DFT results

crystal & symmetry & system & experiment & theory & remark & result \\
\hline
Hf9Se2S16 & R3m & dopants on mutually distant sites & - & r2SCAN+D3(BJ) & - & energy of the pair relative to the two isolated defects -0.006 eV \\
Zn2Rh3Sb & P-3m1 & - & - & GGA-PBEsol & - & formation energy -0.44 eV atom⁻¹ \\
chalcopyrite MgSiAs2 & I-42d & Nb substituting for Mg, 1 in 16 & undoped MgSiAs2 (I-42d): band gap 1.83 eV & HSE & doubtful & calculated maximum bandgap in the neighbourhood of the Fermi energy 0.590 eV; calculated energy gap between occupied and unoccupied states 0.590 eV \\
Ag2AuSiSe4 (100) & I-42m & slab thickness = 11.5 Å & - & r²SCAN & - & surface formation energy 0.28 J m-2 \\
SnO2 & - & Sb_Sn center in a sheet, 1 of 12 replaced & - & r2SCAN+D3(BJ) & doubtful & work function φ 5.14 eV \\
B1 YN & - & Zr_Y center, 1 of 27 replaced & undoped YN (Fm-3m): band gap 1.5 eV & r²SCAN & - & calculated maximum bandgap in the neighbourhood of the Fermi energy 0.552 eV; calculated energy gap between occupied and unoccupied states 0.000 eV \\
AgSO4 & P-1 & P_S center, 1 of 6 replaced & - & GGA-PBEsol & - & energy of substitution -1.83 eV \\
chalcopyrite CuAlSe2 & I-42d & - & band gap 2.71 eV (chalcopyrite) & GGA-PBEsol & - & calculated energy band gap 0.95 eV \\
Au3SrSi2 (100) & C2/m & slab thickness = 7.3 Å & - & HSE & doubtful: it includes the strain energy of another functional's geometry & surface formation energy 0.78 J m-2 \\
SrPdAgGe2 & I-4m2 & Co substituting for Pd, 1 in 5 & - & SOGGA & doubtful: it includes the strain energy of another functional's geometry & energy of substitution 1.34 eV \\
ThCs2I6 & Fm-3m & - & - & HSE & - & a-axis lattice constant 12.28 angstrom; crystallographic density Dx 4.513 g cm⁻³; mean distance to the closest neighbouring atom 3.346 angstrom; smallest interatomic separation 3.061 angstrom \\
SiO2 & P21/c & - & SiO2 (phase not stated): formation enthalpy -217.7 kcal/mol (298 K, crystalline) & r2SCAN+D3(BJ) & doubtful: it includes the strain energy of another functional's geometry & formation energy -3.03 eV atom⁻¹ \\
AgPd2Sc2 (100) & P4/mbm & slab thickness = 3.7 Å & - & HSE & doubtful & DOS within ~0.2 eV of EF 0.652 states/eV per atom \\
tetragonal WB (100) & - & slab thickness = 6.2 Å & - & GGA-PBEsol & - & surface formation energy 4.00 J m-2 \\
Zn4Ag (001) & Immm & slab thickness = 13.6 Å & - & DFT-LDA & - & DOS within ~0.2 eV of EF 0.315 states/eV per atom \\
stannite-type InZn2CuS4 & - & - & - & GGA-PBEsol & - & formation energy -0.67 eV atom⁻¹ \\
NbCuSn & Pnma & - & - & BLYP & - & DOS within ~0.4 eV of EF 0.343 states/eV per atom \\
GeSi7 & R-3m & - & - & GGA-PBEsol & - & DOS within ~0.4 eV of EF 0.460 states/eV per atom \\
TiCoAl & Cmcm & (100) surface, 7.7 Å film & - & HSE & - & DOS within ~0.2 eV of EF 0.249 states/eV per atom \\
Sn2Al3RhSc3 (10-10) & P-62m & slab thickness = 12.0 Å & - & r²SCAN & - & work function φ 3.71 eV \\
HfFr4Te4 & I-42m & - & - & GGA-PBEsol & without LO-TO splitting & ω_max(Γ) 189 cm⁻¹ \\
TlLaSeTe (11-20) & R3m & slab thickness = 6.7 Å & - & r²SCAN & - & IP 4.36 eV \\
PtIr7 & Fm-3m & Pt_Ir[0] center (next to 10 Ir and 2 Pt), 32-atom simulation cell & - & GGA-PBEsol & - & DOS within ~0.4 eV of EF 1.069 states/eV per atom \\
Pt6Ge3Si & Amm2 & (010) surface, 5.2 Å film & - & r²SCAN & - & mean distance to the closest neighbouring atom 2.461 angstrom; distance between the top and bottom atomic planes of the slab 3.407 angstrom; smallest interatomic separation 2.329 angstrom \\
Zn2PdZr2 & P4/mbm & H_i[0] center, 30-atom simulation cell & - & GAM & - & DOS within ~0.4 eV of EF 0.818 states/eV per atom \\
Sc5Zr3N8 & R-3m & O substituting for N (next to 3 Sc and 3 Zr), 1 in 16 & - & r²SCAN & - & a-axis lattice constant 6.414 angstrom; lattice parameter c 15.71 angstrom; average distance from the impurity site to the 6 nearest atoms 2.303 angstrom; volume change per atom -0.147 % \\
In3Au4Sb & I4/mmm & Ag_In center (site 1 of 2), 1 of 12 replaced & - & GGA-PBEsol & - & energy of substitution 0.78 eV \\
Ru5Ti4Si (101) & P4/mmm & slab thickness = 11.9 Å & - & GGA-PBEsol & - & DOS within ~0.2 eV of EF 0.459 states/eV per atom \\
Al2HfSc4 & R-3m & - & - & GGA-PBEsol & - & DOS within ~0.2 eV of EF 1.128 states/eV per atom; Hill shear modulus 36.93 GPa; E_Hill 94.61 GPa; elastic tensor component C11 134.9 GPa; elastic tensor component C12 68.47 GPa; elastic tensor component C13 30.14 GPa \\
ZnCuSr & P-62m & - & - & HSE & - & calculated energy band gap 0.00 eV \\
InAu5Mn & P4/mmm & Vac_Mn[0] center, 28-atom cell, chemical potentials of the pure elements & - & SOGGA & doubtful: it includes the strain energy of another functional's geometry & formation energy E_f 0.53 eV \\
ZrPbF6 & - & (110) slab, thickness ≈ 9 Å, H substituted for the outermost F & - & DFT-LDA & - & calculated energy band gap 2.69 eV \\